La3ZnAl3Si2 [P-62m], (10-10) surface, 6.2 Å film by LDA => work function 2.76 eV
CoPd, (0001) film, about 8 Å thick ({111} on the underlying cubic axes) by PBEsol => DOS within ~0.2 eV of EF 1.073 states/eV per atom, spin polarization near EF -59.29 %, largest local spin magnetic moment μ_spin 1.883 μB
NbNi2Al [P63/mmc, hexagonal], substitutional zinc on the aluminum site (ZnAl), 1-in-8 replacement by OFR2 (remark: doubtful: it includes the strain energy of another functional's geometry) => substitutional energy 0.88 eV
BaAuGa2 [R-3m, rhombohedral], (11-20)-oriented surface, 8.8 Å thick by TM => work function 2.93 eV
MgAg2GeSe4 [I-4, tetragonal], (100)-oriented surface, 5.9 Å thick by PBEsol => calculated E_gap 1.68 eV
ScNi2Sb [Fm-3m], (110) surface, 8.7 Å film by SevenNet-0 (machine-learned potential) => surface energy per unit area 0.44 J/m^2
SnSeTe [C2/m, monoclinic] by TM => calculated E_gap 0.00 eV
Ba2CaTaO6 [C2/m, monoclinic], (010)-oriented surface, 5.9 Å thick by HSE06 => work function 5.80 eV
SrPtPd2As [C2/m], Ba substituting for Sr, 1 in 6 by r2SCAN => unit cell dimension a 8.478 angstrom, length of lattice vector b 8.479 angstrom, c-axis lattice parameter 5.507 angstrom, ⟨dNN⟩ (dopant site, 16-fold coordination) 3.391 angstrom, atomic volume change ΔΩ/Ω0 1.062 %
FeSi2 (iron disilicide) [P42/mnm, tetragonal] by PBEsol => bulk modulus K 151 GPa [measured: FeSi2 (Cmce): bulk modulus 243.5 GPa]
orthorhombic calcium fluoride by HISS => calculated largest Eg near the Fermi energy 11.06 eV, calculated ε(lowest unoccupied) − ε(highest occupied) 11.06 eV [measured: CaF2 (Fm-3m): optical gap 11.11 eV (single crystal, synchrotron normal-incidence reflectance)]
AgZn2AlSe4 [I-42m, tetragonal], (100)-oriented surface, 8.6 Å thick by vdW-DF-cx => calculated smallest valence-to-conduction band gap at the same k-point 1.334 eV
In5GaP4Sb2 [Cm, monoclinic], substitutional aluminum on the indium site (AlIn) (site 2 of 5), 1-in-15 replacement by r2SCAN => substitutional energy -0.51 eV
NpAl4 [Imma, orthorhombic], (100)-oriented surface, 8.8 Å thick by PBEsol (remark: not the ground state; doubtful) => DOS within ~0.2 eV of EF 1.875 states/eV per atom, spin polarization near EF 67.78 %
NiAs-type AlAs [P63/mmc, No. 194], bismuth replacing aluminum, 6.25% Bi by r2SCAN => DOS within ~0.4 eV of EF 0.193 states/eV per atom
NiAuSn3 [P21/c, monoclinic], (001)-oriented surface, 8.4 Å thick by r2SCAN => work function 4.34 eV